{"compound": "orthorhombic SnVGe2", "space_group": "Pmc21, orthorhombic", "system": "in the SnSiGe2 lattice", "method": "PBEsol+SOC", "net magnetization [μB/atom]": 0.2}
{"compound": "orthorhombic AgAl3", "space_group": "Cmcm, orthorhombic", "method": "TPSS", "calculated band-gap energy [eV]": 0.0}
{"compound": "Sr2CaS3", "space_group": "P-3m1", "method": "DD-RSH-CAM", "calculated band-gap energy [eV]": 4.0}
{"compound": "tetragonal Fr5CuO2Po", "space_group": "P4/mmm, tetragonal", "system": "ε_[110] = +0.5%, uniaxial", "method": "r2SCAN+rVV10", "E_strain [meV atom⁻¹]": 0.079, "axial stress under uniaxial loading (tensile positive) [GPa]": 0.119}
{"compound": "tetragonal BaMgAl", "space_group": "I4/mmm, tetragonal", "method": "HSE06", "lowest zone-center optical phonon frequency (negative if imaginary) [cm-1]": 69.83}
{"compound": "rhombohedral ordered InP0.8As0.2", "space_group": "R3m, rhombohedral", "method": "LDA", "mean atomic volume [A^3/atom]": 25}
{"compound": "rhombohedral MgLa2HfO6", "space_group": "R-3, rhombohedral", "method": "r2SCAN", "formation enthalpy [eV per atom]": -3.7}
{"compound": "wurtzite ZnTe", "space_group": "P63mc, hexagonal", "system": "under 1 GPa", "measured": "ZnTe (P63mc) at ambient pressure: volume = 27.59 Å³/atom (diffraction)", "method": "PBEsol", "mean atomic volume [A^3/atom]": 27}
{"compound": "tetragonal Ga4Al2P3As3", "space_group": "P-4m2, tetragonal", "system": "ε_[100] = +1.5%, uniaxial", "method": "PBEsol", "E_strain [meV atom⁻¹]": 1.779, "axial stress under uniaxial loading (tensile positive) [GPa]": 1.760}
{"compound": "cubic HfAgCu4", "space_group": "F-43m, cubic", "method": "PBEsol", "lowest zone-center optical phonon frequency (negative if imaginary) [cm-1]": 116.0}
{"compound": "rhombohedral NbV2C2", "space_group": "R-3m, rhombohedral", "method": "r2SCAN+SOC", "mean atomic volume [A^3/atom]": 11}
{"compound": "monoclinic TiNbAl6", "space_group": "C2/m, monoclinic", "method": "SevenNet-l3i5 (machine-learned potential)", "mean atomic volume [A^3/atom]": 16}
{"compound": "Li5PS", "space_group": "P4/mmm", "method": "HSE06", "calculated band-gap energy [eV]": 2.1}
{"compound": "orthorhombic ordered Ga0.75Al0.25P0.5Sb0.5", "space_group": "Pmm2, orthorhombic", "method": "r2SCAN", "remark": "without LO-TO splitting", "highest phonon wavenumber at q = 0 (without LO–TO splitting) [cm-1]": 394}
{"compound": "rhombohedral V2PtC", "space_group": "R3m, rhombohedral", "method": "PBEsol", "formation enthalpy [eV per atom]": -0.6}
{"compound": "monoclinic ordered Hf0.5Ti0.5WSi2", "space_group": "Pm, monoclinic", "method": "r2SCAN", "mean atomic volume [A^3/atom]": 15}
{"compound": "rhombohedral CuSnS3", "space_group": "R-3, rhombohedral", "system": "ε_[0001] = -1.5%, uniaxial", "method": "r2SCAN+D3(BJ)", "mean atomic volume [A^3/atom]": 20}
{"compound": "tetragonal Al3P2As", "space_group": "I-4m2, tetragonal", "system": "(001)-plane biaxial strain: +3%, cell clamped out of plane", "method": "HSE06", "calculated minimum direct band gap [eV]": 2.616}
{"compound": "cubic LiAgS", "space_group": "F-43m, cubic", "method": "HSE06", "B0 [GPa]": 54}
{"compound": "monoclinic C2Br4S2", "space_group": "P21/c, monoclinic", "system": "in the C2Cl4S2 lattice", "method": "PET-MAD-S 1.6+D3(BJ) (machine-learned potential)", "remark": "without LO-TO splitting", "highest phonon wavenumber at q = 0 (without LO–TO splitting) [cm-1]": 807}
{"compound": "tetragonal Zr4PtCu", "space_group": "I422, tetragonal", "method": "PBEsol", "remark": "without LO-TO splitting", "highest phonon wavenumber at q = 0 (without LO–TO splitting) [cm-1]": 242}
{"compound": "tetragonal Y2La2O", "space_group": "P4/mmm, tetragonal", "method": "PBEsol", "ρ(300 K) [micro-ohm cm]": 76}
{"compound": "monoclinic K4PdPtS4", "space_group": "Cm, monoclinic", "method": "PBEsol", "direction-averaged optical dielectric constant": 5.530, "orientationally averaged refractive index in the long-wavelength limit": 2.352}
{"compound": "orthorhombic HfTi2N2", "space_group": "Immm, orthorhombic", "system": "under 10 GPa", "method": "PBEsol+DMFT", "highest long-lived on-site d-electron moment in the paramagnetic (PM) phase [Bohr magnetons]": 0.070, "largest instantaneous d-electron local moment [Bohr magnetons]": 1.503, "m*/m_band": 1.134}
{"compound": "orthorhombic Cd6STe5", "space_group": "C222, orthorhombic", "method": "r2SCAN", "calculated band-gap energy [eV]": 1.1}
{"compound": "tetragonal AuAlTe2", "space_group": "I-42d, tetragonal", "method": "SevenNet-l3i5 (machine-learned potential)", "mean atomic volume [A^3/atom]": 31}
{"compound": "Ca4BiTe2I", "space_group": "I4/mmm", "method": "r2SCAN", "hole effective mass (harmonic mean over directions) [m0]": 0.460}
{"compound": "monoclinic BaMgPtO3", "space_group": "C2/m, monoclinic", "method": "vdW-DF2", "formation enthalpy [eV per atom]": -2.1}
{"compound": "LaPtAsO6", "space_group": "P312", "method": "PBEsol", "C13 [GPa]": 109.9, "C33 [GPa]": 193.7, "C44 [GPa]": 60.97, "νH": 0.343, "aggregate compressional wave velocity VP [km s⁻¹]": 5.729, "transverse sound velocity vt of the polycrystalline aggregate [km s⁻¹]": 2.800}
{"compound": "monoclinic Ca3VO4", "space_group": "P2/c, monoclinic", "method": "SevenNet-l3i5 (machine-learned potential)", "lowest zone-center optical phonon frequency (negative if imaginary) [cm-1]": 155.2}
{"compound": "monoclinic HfTaIr2", "space_group": "Pm, monoclinic", "method": "r2SCAN+SOC", "formation enthalpy [eV per atom]": -0.8}
{"compound": "tetragonal GaAl2As3", "space_group": "I-4m2, tetragonal", "system": "ε = +2% along [001], all other strain components zero", "method": "PBEsol", "E_strain [meV atom⁻¹]": 2.984, "axial stress under uniaxial loading (tensile positive) [GPa]": 2.122}